DFT results

At the isotropic Eliashberg theory in r2SCAN level, Sc$_3$SiS$_2$ (space group Immm) shows a r2SCAN-based isotropic Migdal–Eliashberg critical temperature corrected for spin-orbit interaction where applicable of 0.0 K.
According to r2SCAN, SrPtZn intermetallic (space group Pnma) has a bulk modulus of 73 GPa.
At the r2SCAN level, sodium tungsten oxide (NaWO$_3$) (space group Pm-3m) shows a ΔE$_f$ of -2.29 eV atom⁻¹.
According to r2SCAN, Sc$_2$MgZn$_3$ intermetallic (space group P-3m1) has a calculated density of 4.81 g/cm3, an E$_{hull}$ (compound itself excluded from the hull) of 6 meV atom⁻¹, a cohesive energy of the solid of 2.71 eV atom⁻¹ and a total density of states (TDOS) at E$_F$ of 0.54 per eV per atom.
According to r2SCAN, FeBi$_2$ intermetallic (space group I4/mcm) has a bulk modulus of 67 GPa.
According to r2SCAN, Nb8AlC4 (space group C2/m) has a bulk modulus of 207 GPa.
According to r2SCAN+U, Mn$_7$SiO$_{12}$ (space group I4$_1$/acd) has a volume per atom of 10.5 Å³/atom. As measured, Mn7SiO12 (I41/acd) has a volume of 10.33 Å³/atom (diffraction).
At the PBEsol level, titanium niobium carbide (TiNb$_2$C$_2$) (space group R-3m) shows a calculated density of 6.99 g/cm3, an E$_{hull}$ (compound itself excluded from the hull) of -5 meV atom⁻¹ and a total density of states (TDOS) at E$_F$ of 0.26 per eV per atom.
According to r2SCAN+rVV10, CaCu2S2 (space group P-3m1) has a calculated energy band gap of 1.64 eV.
At the r2SCAN, for the best-conducting or the mean polarisation level, La2C3 (space group I-43d) (remark: above a zero of ε1 at 2.11 eV that is too damped to count) shows a lowest plasmon energy for the most conductive or the average polarisation of 12.84 eV.
At the AMSET (on HSE06's bands) level, InAsSe (space group C2/m) (wavelength: 850, thickness: 600, diameter: 5, bias: 1.2, gap: HSE06, bands: hse06) shows an electron mobility in the photodiode of 297.0 cm²/(V s) and a hole mobility in the photodiode of 140.0 cm²/(V s).
At the Boltzmann equation in PET-MAD, on a structure that the potential relaxed and DFT didn't level, tin telluride (Sn$_3$Te$_4$) (space group R-3m) (temperature: 300) shows an average phonon linewidth-to-frequency ratio at 300 K from the Boltzmann transport equation with a machine-learned interatomic potential of 1.79 %, a MLIP-BTE fraction of phonon thermal conductivity arising from intermode tunneling at 300 K of 4.35 %, a proportion of heat-carrying phonon scattering due to 4-phonon interactions at 300 K (Peierls-Boltzmann equation, machine-learning force field) of 7.0 % and a phonon mean-free-path at a normalised accumulated thermal conductivity of 0.5 at 300 K (Peierls–Boltzmann equation, ML interatomic potential) of 28.0 nm.
At the HSE06 level, cerium titanium oxide (CeTi$_2$O$_6$) (space group C2/c) shows a calculated min. direct gap of 3.26 eV. Experiment gives CeTi2O6 (C2/m) a band gap of 2.7 eV.
According to r2SCAN, quasi-harmonic to first order, nickel platinum germanide (Ni$_{15}$PtGe$_4$) (space group P4/mmm) has a r2SCAN-calculated average linear thermal expansivity at T = 300 K of 12.39 ×10⁻⁶ K⁻¹, a linear thermal expansivity α averaged from 300 K to 1000 K using the r2SCAN meta-GGA of 13.1 ×10⁻⁶ K⁻¹, a mode-averaged Grüneisen parameter at 300 K calculated with the r²SCAN functional of 2.19 and an isochoric temperature derivative of pressure at 300 K from r2SCAN of 7.70 MPa/K.
According to r2SCAN+rVV10, the (310) surface of copper nitride (CuN$_3$) (space group I4$_1$/amd) (remark: perhaps lowered by a distortion) has a surface energy per unit area of 0.16 J/m2.
At the r2SCAN level, scandium phosphide (Sc$_5$P$_3$) (space group P6$_3$/mcm) shows a bulk modulus of 105 GPa.